## AgTl (P4/mmm, tetragonal)
DFT (r2SCAN) results
remark: doubtful: it relaxed to a cell whose proportions differ from the given one's by over 8%; without LO-TO splitting
highest optical phonon frequency at Γ: 86 1/cm

## Cu<sub>3</sub>In<sub>2</sub>ScO<sub>6</sub> (P-3m1, trigonal)
PBEsol+U results
Debye temperature (elastic): 347.3 K

## GeSiN<sub>2</sub>O (P2<sub>1</sub>, monoclinic), +2.4% biaxial strain in the (001) plane
GLLB-SC results
remark: doubtful
m<sub>h</sub>* (harmonic average over directions): 6.105 m_e

## RuCoNi2 (F-43m), on the lattice of FeCoNi2
revPBE results
magnetization M: 0.92 μB per atom

## Ag<sub>2</sub>PbO<sub>2</sub> (C2/c, monoclinic)
DFT-PBE results
mean atomic volume: 18.7 Å^3/atom
measured: volume = 17.34 Å³/atom (diffraction)

## TaSi<sub>5</sub>C<sub>2</sub>Ge<sub>4</sub> (Pm, monoclinic)
LAK results
remark: doubtful
density of states within about 0.4 eV of the Fermi energy: 0.245 states/eV per atom

## NaTlIn<sub>2</sub>C<sub>2</sub> (P-6m2, hexagonal)
DFT (r2SCAN) results
mean atomic volume: 20.3 Å^3/atom

## Cu<sub>3</sub>Al (Pmmn, orthorhombic), -1% biaxial strain in the (001) plane
DFT (r2SCAN) results
mean atomic volume: 11.9 Å^3/atom

## ordered Mg<sub>0.75</sub>Zn<sub>0.25</sub>O (Pm-3m, cubic), at 5 GPa
DFT-PBEsol results
static dielectric constant ε<sub>0</sub>: 11.6

## HfSiC<sub>2</sub> (P6<sub>3</sub>mc, hexagonal)
DFT-PBEsol results
m<sub>e</sub>*: 0.31 m_e

## Sr<sub>2</sub>NbTiO<sub>6</sub> (P4/mmm, tetragonal), +1.6% uniaxial strain along [001]
DFT-PBE results
lattice constant a: 3.992 Å
unit-cell edge length c: 8.144 Å
density: 5.272 g/cm3
average distance from each atom to its closest neighbor: 2.155 Å
shortest O–X distance (X in the first shell): 1.996 Å
longest O–X distance (X = first-shell neighbor): 2.039 Å

## ordered Cd<sub>0.5</sub>Zn<sub>0.5</sub>F<sub>2</sub>, atomically thin sheet, +2.4% uniaxial strain along a shortest lattice vector
HSE06@PBE results
ionization potential: 10.61 eV